Calculations on Sr3PbSn2O9 (space group P-3m1) with MACE-MPA-0 (machine-learned potential) yield a volume per atom of 14.5 Å³ per atom. Calculations on C14H16Cl2N2O6 (space group P-1) with r2SCAN+D3(BJ)-ATM yield a volume per atom of 9.5 Å³ per atom. Measurements on it find a volume of 9.91 Å³/atom (180 K, diffraction). Calculations on SrSn2Te3 (space group P-3m1) with DFT (LDA) yield a K0 of 47 GPa. With DFT (r2SCAN), we obtain for Hf3C2Sb (space group P63/mmc) a length of lattice vector a of 3.361 Å, a cell parameter along the c axis of 19.14 Å, a mass density of 12.08 g/cm^3, a mean nearest-neighbor separation of 2.393 Å, a shortest Hf nearest-neighbour distance of 2.248 Å and a distance from Hf to its farthest first-shell neighbor of 2.374 Å. With WC, we obtain for TiN (space group P-6m2) a magnetic moment per atom of 0.23 μ_B/atom. Calculations on RaSrSTe (space group R3m) (lattice fixed to that of BaSrSTe) with DFT (PBEsol) yield a calculated band-gap energy of 1.45 eV. With evGW0@r2SCAN, we obtain for AsS (space group C2/c) (at 4.5 GPa) a calculated direct band gap of 1.753 eV. Calculations on MgTaCoAu (space group P4mm) with DFT (PBEsol) yield an electronic DOS in a window of about ±0.2 eV centered on the Fermi energy of 0.777 states/eV per atom and a mean Fermi speed of 3.343 10⁵ m/s. With optPBE-vdW, we obtain for YCl3 (space group Pmmn) a median photon energy of the optical transitions of 8.057 eV. With r2SCAN+D3(BJ), we obtain for C10H6S2 (space group P-1) (at 1.5 GPa) a volume per atom of 10.1 Å³ per atom. Experimentally, C10H6S2 (P-1) at ambient pressure has a volume of 11.80 Å³/atom (298 K, diffraction). Calculations on CdIn2GeBi4 (space group I-42m) with DFT (PBEsol) yield a ΔHf of 0.11 eV per atom. With r2SCAN+D3(BJ), we obtain for Ta4Se3S5 (space group Cm) (Cm order with 50% unlike pairs) an electronic DOS in a window of about ±0.4 eV centered on the Fermi energy of 0.441 states/eV per atom and an energy measured from that of the Cm ordering with an unlike-pair fraction of 58% of 0.995 meV atom⁻¹. Calculations on WCo8 (space group I4/mmm) with DFT (PBEsol) yield an elastic modulus C13 of 210.4 GPa, an elastic modulus C33 of 359.7 GPa, an elastic modulus C44 of 180.8 GPa, a largest local magnetic moment (spin contribution) of 1.287 μB, a Voigt-Reuss-Hill Poisson ratio ν_VRH of 0.290 and a polycrystalline longitudinal sound velocity of 6.153 km s⁻¹. With DFT (PBEsol), we obtain for La2BiTe (space group Cmme) a polycrystalline longitudinal sound velocity of 3.553 km s⁻¹, a speed of sound (shear waves, polycrystal) of 1.940 km s⁻¹ and a Debye characteristic temperature from elastic data of 198.9 K. Calculations on CClN (space group I4mm) with PET-MAD-S 1.6+D3(BJ) (machine-learned potential) yield a frequency of the lowest Γ-point optical mode (negative values denote imaginary frequencies) of 119.2 cm^-1. With r2SCAN+rVV10, we obtain for RuF2Cl2 (space group Cmmm) (remark: not the ground state) a ΔHf of -1.40 eV per atom. With TASK, we obtain for InAl6P7 (space group R3m) (+2% [11-20] uniaxial strain) a calculated direct band gap of 3.132 eV. Calculations on Lu3PbC (space group Pm-3m) (on the lattice of Lu3SnC) with LAK yield a calculated band-gap energy of 0.00 eV. With DFT (LDA), we obtain for FeS (space group P-6m2) (at 12 GPa) (remark: not the ground state) an electronic DOS in a window of about ±0.2 eV centered on the Fermi energy of 1.300 states/eV per atom, a mean Fermi speed of 2.276 10⁵ m/s, a near-EF spin polarization of -36.26 % and a largest local magnetic moment (spin contribution) of 0.488 μB. Experiment gives FeS (hexagonal) at ambient pressure an ordered moment of 4 μB (for Fe, neutron diffraction). With hybrid DFT (HSE06), we obtain for PdPtB (space group P2/m) (remark: doubtful: it includes the strain energy of another functional's geometry) a ΔE relative to the Pmn21 configuration of -15.15 meV atom⁻¹. Calculations on SbB3P3As (space group Cm) with PET-OMat-S (machine-learned potential) yield a frequency of the lowest Γ-point optical mode (negative values denote imaginary frequencies) of 43.30 cm^-1. Calculations on BaCoO2H (space group P4/mmm) with DFT (PBEsol) yield a K0 of 135 GPa. Calculations on COTe (space group R3m) with DFT (r2SCAN) yield an electron band mass of 1.25 m₀. Calculations on CoNi2InSb (space group P3m1) with PET-OMat-S (machine-learned potential) yield a volume per atom of 15.7 Å³ per atom. With SevenNet-0 (machine-learned potential), we obtain for Rb2BaIrO4 (space group P-4m2) a ΔHf of -1.53 eV per atom. With DFT (r2SCAN), we obtain for MnCo2 (space group Fd-3m) an elastic modulus C44 of 67.29 GPa, a largest local magnetic moment (spin contribution) of 3.783 μB, a Voigt-Reuss-Hill Poisson ratio ν_VRH of 0.395, a polycrystalline longitudinal sound velocity of 5.247 km s⁻¹, a speed of sound (shear waves, polycrystal) of 2.189 km s⁻¹ and a Debye characteristic temperature from elastic data of 320.1 K. Calculations on SrOsF6 (space group R-3m) with DFT (PBEsol) (remark: doubtful: the cell is unstable against strain in DFT) yield an elastic modulus C11 of 68.62 GPa, an elastic modulus C12 of 62.38 GPa, an elastic modulus C13 of 44.83 GPa, an elastic modulus C33 of 123.5 GPa and an elastic modulus C44 of -13.07 GPa. Calculations on orthorhombic Bi2Se3 (space group Pnma) with DFT (r2SCAN) yield a length of lattice vector a of 12.33 Å, a cell length b of 4.137 Å, a cell parameter along the c axis of 11.63 Å, a mass density of 7.329 g/cm^3, a mean nearest-neighbor separation of 2.770 Å and a shortest Se nearest-neighbour distance of 2.715 Å. Experiment gives it a = 11.83, b = 4.09, c = 11.62 Å (diffraction, on the paper's own axes). Experiment gives Bi2Se3 (R-3m) a density of 7.27 g/cm³ (solid at its melting point). Calculations on Cu2Au6In (space group Immm) with SOGGA11 (remark: doubtful: it relaxed to a cell whose proportions differ from the given one's by over 8%) yield an electronic DOS in a window of about ±0.2 eV centered on the Fermi energy of 0.318 states/eV per atom. With DFT (PBEsol), we obtain for K2PdF6 (space group Fm-3m) a shear modulus (VRH average) of 9.93 GPa, an E_VRH of 25.61 GPa, an elastic modulus C11 of 33.74 GPa, an elastic modulus C12 of 13.60 GPa and an elastic modulus C44 of 9.84 GPa. With PET-OMAD-S (machine-learned potential), we obtain for Ir8Li3MgGe4 (space group I4/mmm) (remark: without LO-TO splitting) a highest optical phonon frequency at Γ of 490 cm^-1. Calculations on Mo2O2ICl7 (space group P1) (at 0.5 GPa) with hybrid DFT (HSE06) yield a calculated direct band gap of 1.226 eV.